Computed values

At the r2SCAN+rVV10 level, Sc<sub>4</sub>SbTe<sub>4</sub> (space group #12) shows a net spin moment of 0.0 μB/atom.
At the HSE06 level, delafossite LaCuO<sub>2</sub> (space group #166) shows a net spin moment of 0.0 μB/atom.
At the r2SCAN level, Sr<sub>24</sub>Nb<sub>15</sub>TeO<sub>64</sub> (space group #160) shows a calculated energy band gap of 1.3 eV.
According to r2SCAN, the (213) facet of Ni<sub>4</sub>FeS<sub>4</sub> (space group #121) has a surface energy of 0.6 J/m².
At the r2SCAN level, Ag<sub>3</sub>PbP<sub>7</sub> (space group #11) shows a compression modulus of 44 GPa.
According to r2SCAN, TaNb4W4 (space group I4/mmm) has a density of 14.04 g cm⁻³, a formation energy with respect to competing phases of 21 meV per atom, a cohesive energy of the solid of 7.33 eV/atom and an electronic DOS g(E<sub>F</sub>) of 0.77 per eV per atom.
At the r2SCAN level, the (10-10) facet of YZr<sub>5</sub> (space group #189) shows an E<sub>ad</sub> (intact H<sub>2</sub>O, r2SCAN) of -1.05 eV.
According to r2SCAN+U+rVV10, Cs<sub>4</sub>Cu<sub>3</sub>F<sub>10</sub> (space group #12) has a maximum on-site magnetic moment of 0.79 μ_B, a magnetization of 0.00 T and an energy change from FM to the most stable non-FM ordering of -3 meV per magnetic atom.
According to r2SCAN, CaIr2GaGe (space group P4/nmm) has a net spin moment of 0.0 μB/atom.
At the r2SCAN+rVV10 level, Cu<sub>3</sub>AuGa<sub>4</sub>Te<sub>8</sub> (space group #1) shows a heat of formation of -0.3 eV/atom.
At the r2SCAN level, Co<sub>14</sub>Ni (space group #136) shows a mean atomic volume of 11 Å³/atom.
According to RPA, on RPBE's structures, the (0001) facet of MAX-phase Zr<sub>2</sub>InN (sites: 2) has an adsorption energy of CO in the random phase approximation of -2.34 eV.
According to PBEsol, η2-CuAl has a mean atomic volume of 14 Å³/atom. Experiment gives it a volume of 14.03 Å³/atom (diffraction).
At the PBEsol level, Sc3RuC4 (space group Immm) shows a compression modulus of 197 GPa.
At the a fit to the RPA's screening (on r2SCAN's bands) level, Ba<sub>6</sub>Sc<sub>2</sub>Al<sub>4</sub>O<sub>15</sub> (space group #9) shows a range-separation parameter of 1.37 Å⁻¹.
At the HSE06+D3 level, K<sub>2</sub>NaBP<sub>2</sub> (space group #12) shows a calculated energy band gap of 2.6 eV.
According to r2SCAN, Y<sub>2</sub>NiRh (space group #38) has a heat of formation of -0.6 eV/atom.
At the r2SCAN level, the (001) facet of Sc<sub>5</sub>S<sub>7</sub> (space group #12) shows a surface energy of 0.5 J/m².
According to r2SCAN, the (011) facet of Ta<sub>3</sub>GaC (space group #63) has an E<sub>vac</sub> − E<sub>F</sub> of 4.2 eV.
According to PBEsol, Ba<sub>7</sub>AlTa<sub>16</sub>O<sub>48</sub> (space group #1) has a heat of formation of -3.0 eV/atom.
At the r2SCAN+U level, FeTiO3 (space group Cc) shows a heat of formation of -2.6 eV/atom. Experimentally, FeTiO3 (R-3) has a formation enthalpy of -1207.1 kJ/mol (298 K).
At the r2SCAN level, the (111) surface of LaMgAl4 (space group F-43m) shows a surface energy of 0.7 J/m².
At the r2SCAN level, LaZrSbO<sub>6</sub> (space group #149) shows a modulus of rigidity (G) of 55 GPa and an elastic modulus (E) of 146 GPa.
According to r2SCAN, Tc<sub>3</sub>Fe<sub>9</sub>Co (space group #1) has a lowest energy change on exchanging the positions of two dissimilar atoms of -0.18 eV.